Simulation summary

According to r2SCAN meta-GGA, a neutral missing Al atom (v_Al) in tetragonal MgGa₆Al in #123 (32 atoms per supercell, pure elements as reference) has a defect formation enthalpy ΔH_f of -0.25 eV.
At the r2SCAN+D3(BJ)-ATM level, the cubic PdIn(001) surface in #198 (d_slab = 7.8 Å) shows a surface formation energy of 1.16 J m-2.
According to HISS, monoclinic ScBi₂AlO₆ in #14 has a computed lowest direct band-gap energy E_dir of 4.368 eV.
At the r2SCAN+D3(BJ) level, the (100) surface of BeAg2SnS4 in I-4 (14.1 Å film) shows an ionization potential (IP) of 5.58 eV.
At the r2SCAN meta-GGA level, tetragonal Sc₄RuIr₃ in #139 shows a lattice constant a of 4.532 Å and a length of lattice vector c of 12.81 Å.
At the HSE12s level, orthorhombic Sr₂Au₃Al in #25 shows an electronic DOS in a window of about ±0.4 eV centered on the Fermi energy of 0.480 states/eV per atom.
At the r2SCAN+D3(BJ) level, a neutral missing Cu atom (v_Cu) (3-fold site) in trigonal YScCu in #157 (cell size N_atoms = 27) shows an electronic DOS in a window of about ±0.4 eV centered on the Fermi energy of 0.799 states/eV per atom.
According to PET-OMat-S (machine-learned potential), orthorhombic Ag₂SiTe₃ in #36 has a bulk modulus B of 38 GPa.
At the r2SCAN+rVV10 level, Nb substituting for W (site 1 of 3) in W3MoS5Te3 in P3m1 (1 in 9) shows a substitution energy of -1.16 eV.
According to HSE06 hybrid DFT, the neutral In self-interstitial (Inᵢ) in monoclinic In₃P₂As in #6 (cell size N_atoms = 24) has a computed E_gap (HOMO-LUMO) of 0.000 eV.
In the lab, Ba2BiNbO6 (double perovskite, R-3) shows a band gap of 2.8 eV (film, 300 K, UV-vis-NIR absorption). At the r2SCAN meta-GGA level, Mg on the Bi site (Mg_Bi) in monoclinic Ba₂BiNbO₆ in #15 (1 out of 4) shows a computed widest DOS gap near the Fermi level E_F of 2.389 eV and a computed E_gap (HOMO-LUMO) of 0.000 eV.
At the HSE12 level, the rhombohedral K₄ZnSb₂(11-20) surface in #166 (d_slab = 5.9 Å) (remark: doubtful: it includes the strain energy of another functional's geometry) shows a surface formation energy of 0.21 J m-2.
According to HSE06 hybrid DFT, a neutral missing Ag atom (v_Ag) in cubic Mg₂NiAg in #225 (32 atoms per supercell, pure elements as reference) (remark: doubtful: it includes the strain energy of another functional's geometry) has a defect formation enthalpy ΔH_f of 0.56 eV.
At the DFT (PBEsol) level, tetragonal Ni₄Pt₄Cu in #139 shows a volume per atom of 12.7 Å3/atom.
In the lab, TaSe3 (P21/m) shows a = 9.834, c = 10.421 Å (single crystal, 295 K, single-crystal X-ray diffraction, on the paper's own axes). At the r2SCAN+rVV10 level, monoclinic TaSe₃ (tantalum triselenide) in #11 shows a lattice constant a of 9.900 Å, a lattice parameter b of 3.505 Å and a length of lattice vector c of 10.51 Å.
According to r2SCAN meta-GGA, orthorhombic Ta₂RuCo₅ in #65 has a lattice constant a of 7.303 Å, a lattice parameter b of 7.322 Å and a length of lattice vector c of 3.649 Å.
According to rVV10, HfTi2Se6 in P-31m has a bulk modulus B of 37 GPa.
According to MACE-MPA-0+D3(BJ) (machine-learned potential), orthorhombic MgVO₃ in #63 has a bulk modulus B of 105 GPa.
At the SOGGA level, a thin (11-20)-oriented layer of Ni₂CuIn₂ (thickness: approx. 8 Å, indexing: ordered cell, substitution: Sn for outermost In) shows an electronic DOS in a window of about ±0.2 eV centered on the Fermi energy of 0.673 states/eV per atom.
According to DFT (PBEsol), monoclinic AgAu₃Sn₂Ti₂Te₈ in #5 has an E_form of -0.14 eV atom⁻¹.
At the r2SCAN meta-GGA level, Pb on the Mg site (Pb_Mg) (next to 9 In and 3 Mg) in hexagonal Mg₄In₃ in #176 (1 out of 16) shows a lattice constant a of 8.431 Å, a length of lattice vector c of 5.329 Å, an average nearest-neighbor distance at the 12-coordinate dopant site of 3.309 Å and a ΔV/V (per-atom volumes) of 1.979 %.
At the DFT (PBEsol) level, Ti8In in I4/mmm shows a minimum optical phonon frequency ω_min at the Γ point (imaginary modes negative) of 112.4 cm⁻¹.
According to DFT-LDA, Ge2MgSb7Te14 in Pm (close pair) (remark: doubtful: it includes the strain energy of another functional's geometry) has a pair association energy (negative favors association) of 0.254 eV.
At the r2SCAN+rVV10 level, a two-dimensional crystal of monoclinic IrNiSe₄ in #12 (1 layer thick) shows a vacuum work function of 5.44 eV.